How well do first-principles methods describe C36H44 (P-1)?

Volume
- calculated, r²SCAN+rVV10: 7.96 Å³/atom
- expt.: 8.29 Å³/atom (100 K, diffraction)